First-principles data

Crystal & Space group & Case & Method & Remark & Result & measured \\
\hline
Mo$_{3}$WS$_{4}$Se$_{4}$ & - & ultrathin sheet & HSE06 & - & theoretical VBM–CBM gap 2.2 eV & - \\
trigonal Ag$_{2}$Ga$_{2}$Se$_{3}$Te & #156 & - & rev-vdW-DF2 & - & atomic volume 27 Å3/atom & - \\
hexagonal Be$_{5}$Hf & #191 & - & vdW-DF-cx & doubtful: the result may have an error that comes from the set-up or the analysis & bulk modulus K 182 GPa & - \\
trigonal MgCoO$_{2}$ & #156 & - & MACE-MPA-0 (machine-learned potential) & not the ground state & minimum optical phonon frequency ω$_{min}$ at the Γ point (imaginary modes negative) 83.80 cm-1 & - \\
Na2Mg2CS & P4mm & - & PBEsol & - & mass per unit volume 2.137 g/cm³; mean nearest-neighbour distance 2.444 angstrom; lattice parameter along the a axis 4.082 angstrom; c lattice constant 6.468 angstrom; average Mg-site bond length (2 nearest neighbors) 2.211 angstrom & - \\
Nb2S5 & Pmm2 & - & MACE-MPA-0 (machine-learned potential) & - & atomic volume 23 Å3/atom & - \\
GeSi3 & R3m & -1.2% biaxial strain in the (0001) plane & PBEsol & - & strain-induced change in total energy 3.951 meV/atom; mean biaxial stress (tension positive) -2.568 GPa & - \\
hcp Re & - & - & CHGNet 0.3.0 (machine-learned potential) & without LO-TO splitting & highest-frequency Γ mode without LO–TO splitting 87 cm-1 & - \\
tetragonal Ba$_{2}$SrHf$_{3}$O$_{9}$ & #123 & - & MACE-MPA-0 (machine-learned potential) & - & enthalpy of formation -3.5 eV/atom & - \\
trigonal CdZn$_{3}$S$_{2}$Se$_{2}$ & #156 & - & HSE06@PBE & - & theoretical VBM–CBM gap 1.6 eV & - \\
ZrSn$_{2}$PtSe$_{8}$ & - & ultrathin sheet, in-plane strain: +1.5%, biaxial & PBE & - & ionisation energy 5.9 eV & - \\
monoclinic In$_{2}$GaSbN$_{4}$ & #8 & - & PBE & - & mass per unit volume 6.375 g/cm³; mean nearest-neighbour distance 2.072 angstrom; lattice parameter along the a axis 13.20 angstrom; unit cell dimension b 3.430 angstrom; c lattice constant 5.966 angstrom; lattice parameter β (conventional cell) 113.0 degrees & - \\
cubic Ba$_{2}$LaIrO$_{6}$ & #225 & - & PW91 & - & net spin moment 0.2 Bohr magnetons per atom & - \\
tetragonal H$_{4}$ScNF$_{4}$ & #140 & - & PBE+D3(BJ) & - & atomic volume 10 Å3/atom & H4ScNF4 (Pnma): volume = 10.73 Å³/atom (93 K, diffraction) \\
hexagonal La$_{2}$BiFeO$_{6}$ & #187 & - & MACE-MPA-0 (machine-learned potential) & - & C44 50.45 GPa; Poisson's ratio ν$_{H}$ in the Hill approximation 0.352; longitudinal sound speed in the polycrystalline material 5.188 km/s; shear sound speed (polycrystalline) 2.479 km/s; Θ$_{D}$ (elastic) 326.4 K & - \\
BN & - & ultrathin sheet, in-plane strain: +2.4%, biaxial & PBEsol & - & mean nearest-neighbour distance 1.480 angstrom; geometric thickness (center to center of the outermost atoms) 0.000 angstrom; shortest N–neighbor distance in the first coordination shell 1.480 angstrom; maximum first-shell bond length around nitrogen 1.480 angstrom & - \\